Simulation summary

| compound | space group | case | experimental value | method | result |
|---|---|---|---|---|---|
| wurtzite indium nitride | - | +3% isotropic strain within the (0001) plane | - | GFN1-xTB (tight binding) | strain energy Es 12.46 meV/atom; mean in-plane stress σ∥ (positive = tensile) 3.700 GPa |
| Li2AlGaTe4 | I-4, #82 | - | - | PET-OMAD-S (machine-learned potential) | mean atomic volume 29.4 A^3/atom |
| LiC | Immm | +0.8% biaxial strain in the (001) plane | unstrained LiC (Immm): volume 11.99 Å³/atom (diffraction) | PET-OMAD-S+D3(BJ) (machine-learned potential) | mean atomic volume 11.0 A^3/atom |
| α-quartz silica | P3_121, #152 | +3% isotropic strain within the (0001) plane | unstrained SiO2 (P3121): volume 12.56 Å³/atom (diffraction) | PET-MAD-S 1.6 (machine-learned potential) | mean atomic volume 13.3 A^3/atom |